Computed values

In₃GaAs₃Sb [Pm], -1.5% uniaxial strain along [001]
functional: PBEsol
mean atomic volume: 28.1 A^3/atom

Ni₂CuIn [Fm-3m]
functional: SCAN
mean atomic volume: 12.8 A^3/atom

Mo₄STe₇ [P3m1], -1% uniaxial strain along [0001]
functional: rVV10
mean atomic volume: 25.2 A^3/atom

Zr₄AgZn₃ [P4/mmm]
functional: r2SCAN+SOC
mean atomic volume: 18.8 A^3/atom

SrAgSi₃ [I4mm]
functional: MACE-MPA-0 (machine-learned potential)
mean atomic volume: 19.9 A^3/atom

La₂Se₃ [Fddd]
functional: PBEsol
mean atomic volume: 33.9 A^3/atom

ZrWMoN2 [Cc]
functional: PBEsol
mean atomic volume: 12.0 A^3/atom

Ga5Sb3N6As2 [P3m1]
functional: MACE-MPA-0 (machine-learned potential)
mean atomic volume: 16.7 A^3/atom

GeSbSe₃ [R-3]
functional: SevenNet-0+D3(BJ) (machine-learned potential)
mean atomic volume: 25.7 A^3/atom

AlBNP [P3m1], at 20 GPa
functional: PBEsol
mean atomic volume: 10.4 A^3/atom

BaSe₂ [C2/m]
functional: r2SCAN
mean atomic volume: 32.1 A^3/atom
measured: BaSe2 (C2/c): volume = 33.10 Å³/atom (diffraction)

SnGe [Cm]
functional: HISS
mean atomic volume: 28.1 A^3/atom

BaMgCu [P4/nmm]
functional: HSE06
mean atomic volume: 31.6 A^3/atom

Au₂ZnSnSTe₃ [Cm]
functional: PET-OMat-S (machine-learned potential)
mean atomic volume: 30.0 A^3/atom

MgSnO₃ [Cmcm]
functional: r2SCAN
mean atomic volume: 10.8 A^3/atom

Y₃LuSb₂Te₂ [Cm]
functional: PET-OMAD-S (machine-learned potential)
mean atomic volume: 28.0 A^3/atom